Calculated properties

Task: estimate the PBEsol result for Sc₄Co [I4/m, tetragonal] (-0.5% biaxial strain in the (100) plane).
Answer: cell volume per atom 20.0 A^3/atom

Task: estimate the LDA result for Rh4IrAl5 [P4/mmm] (remark: doubtful: it includes the strain energy of another functional's geometry).
Answer: formation energy -1.07 eV/atom

Task: estimate the PBEsol result for Ir2PtNi [I-4m2] (+1.5% biaxial strain in the (001) plane, other dimensions held).
Answer: DOS within ~0.2 eV of EF 1.214 states/eV per atom, mean magnitude of the group velocity on the Fermi surface 3.292 10⁵ m/s, strain energy Es 13.34 meV/atom and mean in-plane stress σ∥ (positive = tensile) 10.06 GPa

Q: What does HSEsol give for HgZn₃S₂Te₂ [P3m1, trigonal]?
A: The calculated band gap is 0.18 eV.

Q: What does revTPSS give for LiLa₂AuO₂Te₂ [P4̄m2, tetragonal] (remark: doubtful: it includes the strain energy of another functional's geometry)?
A: The formation energy is -2.09 eV/atom.

Task: estimate the PBEsol result for stishovite (SiO₂).
Answer: B0 294 GPa
When it is measured, the bulk modulus is 306 GPa (stishovite, 300 K).

Task: estimate the PET-MAD-S 1.6 (machine-learned potential) result for cubic BaZrO₃.
Answer: cell volume per atom 14.8 A^3/atom
When it is measured, the volume is 14.73 Å³/atom (diffraction).

Q: What does r2SCAN give for Sn₄AsSbBr₂ [P2/m, monoclinic] (remark: doubtful: differences from other cells or methods may come from unequal k-meshes, smearings or other settings; without LO-TO splitting)?
A: The highest-frequency Γ mode without LO–TO splitting is 145 cm⁻¹.

Q: What does r2SCAN give for CoPd5 [P-62m] (remark: doubtful: the result may have an error that comes from the set-up or the analysis)?
A: The frequency of the lowest Γ-point optical mode (negative values denote imaginary frequencies) is -193.5 cm⁻¹.

Task: estimate the r2SCAN+rVV10 result for ZrSeTe [C2/m, monoclinic].
Answer: a 14.50 Å, lattice constant b 3.895 Å, lattice constant c 6.733 Å, D_calc 5.769 g/cm³, mean NN distance 2.756 Å and cell angle beta (conventional cell) 115.6 °

Task: estimate the PBEsol result for MgLi2SnS4 [I-42m].
Answer: elastic constant C44 20.95 GPa, Γ-point frequency of the computational cell's topmost phonon branch 378.2 cm⁻¹, Voigt-Reuss-Hill Poisson ratio ν_VRH 0.327, polycrystalline longitudinal sound velocity 4.756 km s⁻¹, aggregate shear-wave velocity VS 2.413 km s⁻¹ and Debye temperature ΘD from the average sound velocity 288.5 K

Task: estimate the PBEsol result for KBiSSe [R3m, rhombohedral].
Answer: elastic constant C33 58.72 GPa, elastic constant C44 24.65 GPa, Voigt-Reuss-Hill Poisson ratio ν_VRH 0.256, polycrystalline longitudinal sound velocity 3.587 km s⁻¹, aggregate shear-wave velocity VS 2.053 km s⁻¹ and Debye temperature ΘD from the average sound velocity 223.3 K